Simulation summary

Si3C2 (Cm), -0.8% biaxial strain in the (001) plane by DFT (PBEsol) → density of electronic states g(E) within roughly 0.2 eV on either side of the Fermi level 0.143 states/eV per atom, ΔE vs. the undeformed cell 1.278 meV atom⁻¹, average in-plane stress (tensile positive) -2.196 GPa
YInCu (I4mm) by r²SCAN+SOC → V/N 21.0 Å3/atom
Ga₄NAs₂Sb (I4̄2m, No. 121), under 0.5 GPa by B1WC → V/N 19.8 Å3/atom
ordered In₀.₅Ga₀.₅As₀.₇₅Sb₀.₂₅ (P3m1, No. 156), uniaxially strained by +1.6% along [11̄00] by GFN1-xTB (tight binding) → V/N 26.7 Å3/atom
In₃PAs₂ (P6₃mc, No. 186) by DFT (r2SCAN) → electron effective mass m* 0.03 m₀
hexagonal La2O3 (P-3m1), +1.5% uniaxial strain along [1-100], other dimensions held by mBEEF → ΔE vs. the undeformed cell 2.014 meV atom⁻¹, σ_uniaxial (tensile > 0) 2.907 GPa
MgMnNi₄Au₂N₂ (I4/mmm, No. 139), (100) in-plane biaxial strain of -3% by DFT (r2SCAN) (remark: not the ground state) → V/N 11.4 Å3/atom
ZrTe (P-6m2) by DFT (r2SCAN) → length of lattice vector a 3.807 Å, c-axis lattice parameter 3.869 Å, density 7.485 g/cm^3, average nearest-neighbor distance 2.928 Å, minimum distance from Zr to any other atom 2.928 Å; vs lab value: a = 3.76, c = 3.86 Å (powder)
SrCaBr2 (R-3m), -1.5% uniaxial strain along [1-100] by hybrid DFT (HSE06) → density of electronic states g(E) within roughly 0.2 eV on either side of the Fermi level 0.313 states/eV per atom, mean magnitude of the group velocity on the Fermi surface 4.556 10⁵ m/s, ΔE vs. the undeformed cell 0.586 meV atom⁻¹, σ_uniaxial (tensile > 0) -0.266 GPa
Mo₂Cu₃Ni (P6̄m2, No. 187), at the lattice parameters of Mo₂Ru₃Ni by DFT (r2SCAN) → density of electronic states g(E) within roughly 0.2 eV on either side of the Fermi level 0.841 states/eV per atom
ordered Zn₂AsI₀.₅Br₀.₅ (I4̄, No. 82), (100) in-plane biaxial strain of -1.6% by DFT (PBEsol) (remark: doubtful) → mean clamped-ion dielectric constant 7.915, polarization-averaged long-wavelength refractive index 2.813
Cd₂SnS₄ (I4̄2m, No. 121) by DFT (LDA) → V/N 24.3 Å3/atom